C6H6IP [P21/m, no. 11] / HISS / computed energy gap 3.87 eV
CsMnO2 [Fd-3m] / hybrid DFT (HSE06) / computed energy gap 0.00 eV
PbO [P4/nmm] / DFT (LDA) / atomic volume 17.5 Å^3/atom; vs experiment: volume 19.88 Å³/atom (300 K, diffraction)
Cd2Sn2ZnSe5 [R3m, no. 160], P = 1.5 GPa / DFT (LDA) / mean density of states in a window of roughly ±0.2 eV centred on E_F 0.102 states/eV per atom
Mg2STe [R3m] / DFT-PBEsol / m_e* 0.23 mₑ
Rb2SnBr2I2 [I4/mmm], on the lattice of Rb2GeBr2I2 / AM05 / m_e* 0.10 mₑ
V5RuGe2 [P-4m2, no. 115], -2.4% axial strain in the [100] direction / MACE-MPA-0 (machine-learned potential) / strain energy per atom 5.895 meV/atom / applied uniaxial stress (σ > 0 for tension) -5.974 GPa
Ni2Cu4Al9 [P-3m1, no. 164], P = 10 GPa / hybrid DFT (HSE06) / computed energy gap 0.00 eV
Ga7AlS8 [P3m1, no. 156], under biaxial strain of +1% in the (0001) plane / HSE06+D3 / m_e* 0.66 mₑ
RbInAs [C2/m] / DFT-PBEsol / a 11.30 angstrom / b 4.377 angstrom / cell parameter along the c axis 8.001 angstrom / density ρ 4.693 g cm⁻³ / avg. NN distance r_NN 2.939 angstrom / β angle of the conventional unit cell 100.3 °
C12H10N2Te2 [P1, no. 1] / DFT (LDA) (remark: doubtful) / harmonic mean of the directional hole effective masses 6.328 mₑ
IrCoAl2 [P4/mmm, no. 123], +3% equibiaxial strain in (001), other strain components zero / WC / magnetic moment 0.07 μ_B/atom
alpha-quartz GeO2 / GLLB-SC (remark: doubtful) / harmonic mean of the directional hole effective masses 5.586 mₑ
InSbSSe2 [P3m1, no. 156], -1% axial strain in the [11-20] direction / rev-vdW-DF2 / computed minimum direct band gap 0.436 eV
IrNi5 [C2/m, no. 12] / optB88-vdW / magnetic moment 0.44 μ_B/atom
Hf2TiVO8 [Pmm2, no. 25], uniaxial [010] strain of +1.6%, laterally clamped / DFT (r2SCAN) / avg. NN distance r_NN 1.965 angstrom / shortest V nearest-neighbour distance 1.873 angstrom / distance from V to its farthest first-shell neighbor 2.005 angstrom